monoclinic copper germanium sulphide, (010) plane strained biaxially by +0.5%; PBEsol; volume: 18.0 Å³ per atom
half-Heusler HfIrSb (space group F-43m); PBEsol; volume: 20.6 Å³ per atom
Na2Pt (space group Fm-3m, No. 225); PET-MAD-S 1.6+D3(BJ) (machine-learned potential); volume: 24.5 Å³ per atom
elemental silicon (space group Ia-3, No. 206); HISS; volume: 18.1 Å³ per atom [expt.: volume 18.26 Å³/atom (diffraction)]
KCs4CuO2Se (space group P4/mmm); HSE06; volume: 34.9 Å³ per atom
AuAlSe2 (space group C2/c, No. 15); PBEsol; volume: 21.8 Å³ per atom
calcium fluorotitanate (space group Fm-3m, No. 225); PET-MAD-S 1.6+D3(BJ) (machine-learned potential); volume: 17.4 Å³ per atom [expt.: CaTiF6 (R-3m): volume 16.99 Å³/atom (diffraction)]
Mn3FeCo2Ni2 (space group C222, No. 21); PET-OMat-S (machine-learned potential); volume: 11.1 Å³ per atom
rock-salt vanadium(IV) carbide (space group Fm-3m, No. 225); GFN1-xTB (tight binding); volume: 8.8 Å³ per atom [expt.: volume 9.14 Å³/atom (diffraction)]
InAlO3 (space group R3m), at 3 GPa; PBEsol; volume: 10.8 Å³ per atom
Sc2NS (space group R-3m, No. 166); r2SCAN; volume: 14.3 Å³ per atom
LuScTi2O7 (space group C2, No. 5); PBEsol; volume: 13.5 Å³ per atom
Hg3MgSSe3 (space group Pm, No. 6); PET-OMat-S (machine-learned potential); volume: 28.8 Å³ per atom
In4GaP5 (space group R3m, No. 160); TM; volume: 24.3 Å³ per atom
indium(II) oxide (space group I4/mmm, No. 139), (001) plane strained biaxially by -1%; LDA; volume: 17.4 Å³ per atom
Ba2CaNbO6 (space group C2/m, No. 12), -4.5% [100] uniaxial strain; PBEsol; volume: 14.7 Å³ per atom